At the WC level, ZrAgInAl (Pmmm, #47) shows a computed band gap of 0.00 eV. At the HISS level, Ir₃Zn (Pmmm, #47) shows a computed band gap of 0.00 eV. According to r²SCAN, stannite-type Cu₂CdSnTe₄ (uniaxially strained by -0.8% along [001]) has a computed band gap of 0.17 eV. According to DD-RSH-CAM, SrBi2ZrO6 (R-3) has a computed band gap of 4.71 eV. At the HSE06 level, HfZr3C2N2 (Cmmm) shows a computed band gap of 0.00 eV. At the PBEsol+SOC level, half-Heusler TiPtGe (F-43m) (at 5 GPa) shows a computed band gap of 0.67 eV. As measured, unstrained Bi2O3 (α, monoclinic, P21/c) has a band gap of 2.8 eV. At the DD-r2SCANH level, epsilon-Bi₂O₃ (Pccn, #56) (-1.5% isotropic strain within the (100) plane) shows a computed band gap of 3.77 eV. At the DD-RSH-CAM level, RbGaPH (P3m1) shows a computed band gap of 2.83 eV. At the HISS level, PdCuSb₂ (P3̄m1, #164) shows a computed band gap of 0.00 eV. At the vdW-DF-C09 level, MgRuGa (Pmmm, #47) (+2.4% isotropic strain within the (100) plane) shows a computed band gap of 0.00 eV. According to DD-PBE0, Ca₂CdSbBi (Cmc2₁, #36) has a computed band gap of 0.50 eV. Experimentally, CaAu5 (AuBe5 type, F-43m) has a band gap of 0 eV (a metal, no gap). At the WC level, CaAu5 (P6/mmm) shows a computed band gap of 0.00 eV. According to HSEsol, MgHgZn₃Se₅ (R3m, #160) (fixed MgHgZn₃S₅ cell) has a computed band gap of 1.57 eV. According to r2SCAN0+SOC, LiZrAsO₅ (C2/c, #15) has a computed band gap of 6.92 eV. At the GW (G₀W₀@PBEsol) level, LiNaAg2I4 (I-42m) shows a computed band gap of 3.86 eV. According to PBEsol, NaYRuH₆ (F4̄3m, #216) has a computed band gap of 2.47 eV. At the r2SCAN+D3(BJ)-ATM level, BaCu2BP (I4mm) (on the lattice of BaIr2BP) shows a computed band gap of 0.00 eV. In experiments on BN (P-6m2), the optical gap is 6.04 eV (deep-UV cryogenic micro-photoluminescence of the exciton). At the DD-RSH-CAM level, BN (P6̄m2, #187) shows a computed band gap of 6.92 eV. According to r²SCAN, Sn₄TiS₄Se₆ (P3m1, #156) (external pressure of 4 GPa) has a computed band gap of 0.28 eV. When unstrained YSi2 (phase not stated) is measured, the band gap is 0 eV (metallic, no gap). According to HSE06, tetragonal YSi₂ (+0.5% isotropic strain within the (001) plane) has a computed band gap of 0.00 eV. At the PBEsol level, TaPSe (Immm, #71) shows a computed band gap of 0.00 eV. At the HISS level, Ag₆CuNiIn₄ (Cm, #8) shows a computed band gap of 0.00 eV. According to PBEsol0, Ge2SSe3 (C2) has a computed band gap of 3.38 eV. At the r2SCAN+SOC level, Zr₃HfSi₄ (Pm, #6) shows a computed band gap of 0.00 eV.